Computed values

tantalum phosphide (TaP) (P-6m2) (+2.4% equibiaxial strain in (0001)) was studied in PBE, where its frequency of the lowest Γ-point optical mode (negative values denote imaginary frequencies) equals 320.6 cm⁻¹.

Within r2SCAN+rVV10, Ti2PtS2Se4 (P3m1) is found to have a DOS within ~0.2 eV of E$_F$ of 0.190 states/eV per atom.

hafnium zirconium niobium nitride (Hf$_4$ZrNbN$_6$) (P3m1) (+1.5% equibiaxial strain in (0001)) was studied in PET-OMat-S (machine-learned potential), where its volume per atom equals 11.8 Å^3/atom.

Within LDA, ZnO (P4/mmm) (-3% biaxial strain in the (001) plane, other dimensions held) is found to have an energy difference ΔE with respect to the unstrained lattice of 50.07 meV/atom and a half-trace of the in-plane stress tensor (compression negative) of -21.74 GPa.

SbNbO4 (Pnna) was studied in PBEsol, where its relative total energy (Cmmm phase taken as zero) equals -186.6 meV/atom.

hafnium vanadium titanium oxide (HfV$_2$TiO$_8$) (Cmm2) was studied in PBEsol, where its E$_f$ equals -2.88 eV per atom.

Within PBEsol, Al$_2$SbAs (P-4m2) (ordered, space group P-4m2) is found to have an a-axis length of 4.188 Å, a cell parameter along the c axis of 5.931 Å, a density ρ of 4.002 g/cc and a mean distance to the closest neighbouring atom of 2.534 Å.

Within WC, lithium copper lead nitride (LiCuPbN$_2$) (P-4m2) (remark: doubtful) is found to have a DOS within ~0.2 eV of E$_F$ of 0.165 states/eV per atom.

iron cobalt oxide (FeCoO$_2$) (P2/m) (-2.25% equibiaxial strain in (100)) was studied in PBEsol, where its computed bandgap energy equals 0.00 eV.

Within PBEsol, Cs$_2$Tl$_2$Br$_3$Cl$_3$ (Fmm2) ([010] axis strained uniaxially by -0.8%) is found to have a volume per atom of 35.8 Å^3/atom.

Ti3MoAl8 (Imm2) (-3% biaxial strain in the (001) plane) was studied in EAM (force field), where its volume per atom equals 16.8 Å^3/atom.

yttrium scandium nitride (YSc$_4$N$_5$) (I4/m) was studied in PET-OMat-S (machine-learned potential), where its frequency of the lowest Γ-point optical mode (negative values denote imaginary frequencies) equals 188.0 cm⁻¹.

Within PBE+D3(BJ), NbPBr (P-6m2) (remark: doubtful) is found to have a DOS within ~0.2 eV of E$_F$ of 0.397 states/eV per atom.

Within HSE06@PBE, tin tungsten oxide (SnWO$_5$) (Cc) ([010] axis strained uniaxially by -1%) is found to have a computed bandgap energy of 3.44 eV.

the Sr-Hf-Al compound Sr$_3$Hf$_3$Al$_{16}$ (C2/m) was studied in PET-OMAD-S (machine-learned potential) (remark: without LO-TO splitting), where its maximum zone-center phonon frequency (no LO-TO splitting) equals 394 cm⁻¹.

hafnium zirconium titanium oxide (Hf$_2$ZrTiO$_8$) (Cm) was studied in PBEsol, where its volume per atom equals 13.3 Å^3/atom.

Ta$_2$W$_3$CN$_4$ (Amm2) ([001] axis strained uniaxially by +1%) was studied in revPBE, where its DOS within ~0.2 eV of E$_F$ equals 0.330 states/eV per atom.

Within LDA, Si$_3$C (P-4m2) (+2.4% equibiaxial strain in (001)) is found to have a frequency of the lowest Γ-point optical mode (negative values denote imaginary frequencies) of 193.5 cm⁻¹.

ScIn2GaN4 (P3m1) (+2.4% biaxial strain in the (0001) plane) was studied in WC, where its computed bandgap energy equals 0.73 eV.

Within CHGNet 0.3.0 (machine-learned potential), CdHfAs2O8 (I-4m2) (-1.6% biaxial strain in the (001) plane) is found to have a volume per atom of 12.4 Å^3/atom.

Within PBEsol, Mg$_2$YPO$_2$ (I4/mmm) is found to have a density ρ of 3.776 g/cc, a mean distance to the closest neighbouring atom of 2.206 Å, an a-axis length of 3.924 Å, a cell parameter along the c axis of 11.45 Å and an average distance from the Y site to its 2 nearest neighbors of 2.307 Å.

Within HSE06, a nanosheet of scandium lead sulfide (Sc$_2$Pb$_2$S$_5$) is found to have a computed bandgap energy of 1.16 eV.

Within PBE, a nanosheet of niobium molybdenum sulfide (NbMoS$_4$) (ε$_{biax}$ = -2% in plane) is found to have a work function Φ of 5.96 eV.

Within PBE, Mg4TiN4 (P-43m) (on the lattice of Mg4ZrN4) is found to have a mean distance to the closest neighbouring atom of 2.126 Å and an average distance from the Ti site to its 4 nearest neighbors of 2.099 Å.

Ge$_3$Sn (P-3m1) (+0.8% equibiaxial strain in (0001)) was studied in PBEsol, where its a-axis length equals 4.195 Å, its cell parameter along the c axis equals 13.63 Å, its density ρ equals 5.383 g/cc, its mean distance to the closest neighbouring atom equals 2.505 Å, its shortest Sn–neighbor distance in the first coordination shell equals 2.603 Å and its longest center-to-vertex distance in the Sn coordination polyhedron equals 2.810 Å.

ZnGe2Sn3O6 (P4mm) was studied in LDA (remark: doubtful: it includes the strain energy of another functional's geometry), where its E$_f$ equals -1.37 eV per atom.

Within LDA, ScInN2 (C2/m) is found to have an E$_f$ of -1.16 eV per atom.

Within PBE, the Ag-Cu-Sn compound Ag$_3$Cu$_3$Sn$_2$ (Pmm2) (applied [010]–[100] shear of +1.5%) is found to have a DOS within ~0.2 eV of E$_F$ of 0.282 states/eV per atom, an energy difference ΔE with respect to the unstrained lattice of 0.494 meV/atom and a σ$_{shear}$ of 0.592 GPa.

hafnium zirconium oxide (HfZr$_3$O$_8$) (P-4m2) was studied in GW (G₀W₀@PBE), where its computed min. direct gap equals 5.671 eV.

Within MACE-MPA-0 (machine-learned potential), EuCaMn4P4 (P2/m) (+0.8% biaxial strain in the (001) plane) is found to have an energy difference ΔE with respect to the unstrained lattice of 1.022 meV/atom and a half-trace of the in-plane stress tensor (compression negative) of 1.178 GPa.

the Li-Zn-Al compound Li$_2$ZnAl (Fm-3m) was studied in PET-MAD-S 1.6 (machine-learned potential), where its volume per atom equals 14.7 Å^3/atom.

Experiment gives Mo2S3Se (alloy, P63/mmc) an optical gap of 1.79 eV (1 layer, photoluminescence). Mo$_2$S$_3$Se (C2/m) (+1.6% equibiaxial strain in (100)) was studied in GFN1-xTB (tight binding), where its computed bandgap energy equals 1.29 eV.